Simulation summary

ordered CaTe0.5Se0.5 (space group P4/mmm, No. 123) | PET-OMat-S (machine-learned potential) | volume 29.8 Å^3/atom
CdZnS2 (space group P3m1) | Stillinger-Weber (force field) | volume 22.2 Å^3/atom
bismuth telluride iodide (BiTeI) (space group P3m1, No. 156) | PBE+D3(BJ) | volume 37.0 Å^3/atom
Hf2SSe3 (space group Pm) | r²SCAN+D3(BJ) | volume 24.4 Å^3/atom
hafnon (hafnium orthosilicate) | GGA-PBE | volume 11.0 Å^3/atom [measured: volume = 10.73 Å³/atom (diffraction)]
ordered Zn0.75Hg0.25S0.5Te0.5 (space group P3m1, No. 156) | GGA-PBEsol | volume 25.0 Å^3/atom
YScIn2N4 (space group C2/m, No. 12) | GGA-PBEsol | volume 12.6 Å^3/atom
B1 cadmium(II) sulfide | PET-OMat-S+D3(BJ) (machine-learned potential) | volume 20.0 Å^3/atom [measured: CdS (F-43m): volume = 24.81 Å³/atom (diffraction)]
sphalerite zinc telluride | PET-MAD-S 1.6+D3(BJ) (machine-learned potential) | volume 28.0 Å^3/atom [measured: volume = 28.22 Å³/atom (diffraction)]
Sr6GaBiO2 (space group P4/mmm, No. 123) | SevenNet-l3i5 (machine-learned potential) | volume 28.0 Å^3/atom
ordered Ga0.5Al0.5InO3 (space group R3, No. 146) | vdW-DF-cx | volume 10.8 Å^3/atom
HfTiO4 (space group P21/m) | GGA-PBEsol | volume 18.4 Å^3/atom
diamond-cubic germanium (space group Fd-3m, No. 227) | RPBE | volume 25.4 Å^3/atom [measured: volume = 22.63 Å³/atom (diffraction)]
ordered In0.25Ga0.75P0.25As0.5Sb0.25 (space group Pm, No. 6) | MACE-MPA-0 (machine-learned potential) | volume 26.0 Å^3/atom
Ba2Ca2TiRuO8 (space group Amm2) | GGA-PBE | volume 14.2 Å^3/atom
Ga2Sc3AlB2N8 (space group C2) | MACE-MPA-0 (machine-learned potential) (remark: doubtful: it relaxed to a cell whose proportions differ from the given one's by over 8%) | volume 10.7 Å^3/atom
NbPt2 (space group Immm) | GGA-PBEsol | volume 15.5 Å^3/atom [measured: volume = 15.60 Å³/atom (diffraction)]
KRb2Bi (space group F-43m, No. 216) | PET-MAD-S 1.6 (machine-learned potential) | volume 42.8 Å^3/atom
ordered Hf0.5Zr0.5PtGe (space group P-4m2, No. 115) | GGA-PBEsol | volume 19.1 Å^3/atom
ordered In0.5Ga0.5As0.5Sb0.5 (space group P3m1, No. 156) | SevenNet-l3i5 (machine-learned potential) | volume 29.7 Å^3/atom
In2ScAlO6 (space group Cm, No. 8) | MACE-MPA-0 (machine-learned potential) | volume 12.2 Å^3/atom
A15 Nb3Ga | PET-OMAD-S (machine-learned potential) | volume 16.8 Å^3/atom [measured: volume = 17.21 Å³/atom (diffraction)]
Pb3S2Se (space group P-3m1) | GGA-PBE | volume 28.5 Å^3/atom
ordered Zr0.5Ti0.5N (space group R-3m, No. 166) | GGA-PBE | volume 10.9 Å^3/atom